| Crystal | Space group | Method | Mean atomic volume [A^3/atom] | experiment |
|---|---|---|---|---|
| Na2Si2O5 (sodium disilicate) | P21/c | r2SCAN meta-GGA | 13.5 | volume = 12.80 Å³/atom (diffraction) |
| InP8N14 | Pmm2 | HSE06 hybrid DFT | 12.9 | - |
| Ba3Mn7O10 | Pmmn | r2SCAN+U | 13.8 | - |
| HgSb | Pbca | r2SCAN+rVV10 | 29.3 | - |
| CdMn7In16O32 | Cm | r2SCAN+U | 13.3 | - |
| Pt3Ga7 | Im-3m | r2SCAN meta-GGA | 17.0 | - |
| MgBe2S3 | Cmc21 | HSEsol | 16.4 | - |
| orthorhombic calcium manganite | - | r2SCAN meta-GGA | 10.2 | - |
| α-gallium | - | r2SCAN meta-GGA | 19.2 | volume = 19.59 Å³/atom (diffraction) |
| MgCN2 (magnesium cyanamide) | R-3m | HSE06 hybrid DFT | 10.9 | - |
| CsGaTe2 | C2/c | r2SCAN+rVV10 | 38.9 | volume = 38.40 Å³/atom (diffraction) |
| Ba16GeO17 | P21/m | r2SCAN+rVV10 | 20.9 | - |
| Sr7Pb2Be6Ti8O31 | P2 | r2SCAN meta-GGA | 11.2 | - |
| Pd2Al2GeSi | Pnma | r2SCAN meta-GGA | 16.6 | - |
| CeHf7O16 | P-1 | HSE06 hybrid DFT | 11.9 | - |
| K2MgTiSi2 | P-4m2 | r2SCAN meta-GGA | 26.8 | - |
| Cr2Rh4Ga7 | R-3m | r2SCAN meta-GGA | 14.5 | - |
| LiTaFeGe | F-43m | r2SCAN+rVV10 | 12.4 | - |
| Ni3Ge4 | C2/m | r2SCAN meta-GGA | 14.0 | - |
| Ba2AuP | Pmc21 | r2SCAN+rVV10 | 31.2 | - |
| chalcopyrite lithium gallium telluride | - | r2SCAN+rVV10 | 29.5 | - |
| NaBiTe2 | Fd-3m | r2SCAN meta-GGA | 32.8 | - |
| AgTe7 | C2 | r2SCAN+rVV10 | 32.5 | - |
| KPt2Be2 | I4/mmm | r2SCAN meta-GGA | 19.7 | - |
| Li2GeSiO2N2 | Pmn21 | HSE06 hybrid DFT | 10.2 | - |
| BeTiBO4 | Aea2 | r2SCAN+U | 9.0 | - |
| 2H-MoS2 | P63/mmc | rev-vdW-DF2 | 18.1 | volume = 17.86 Å³/atom (diffraction) |
| Na3Sc2Se3 | R-3m | r2SCAN meta-GGA | 26.9 | - |
| ordered CdAs0.5P0.5 | Pca21 | HSE06 hybrid DFT | 22.8 | - |
| Li2PbSnBi4Sb2 | R3m | r2SCAN+rVV10 | 30.5 | - |
| Be2GeO4 | R-3 | HSE06 hybrid DFT | 9.4 | - |
| SeOClF | Pca21 | r2SCAN+D4 | 20.3 | - |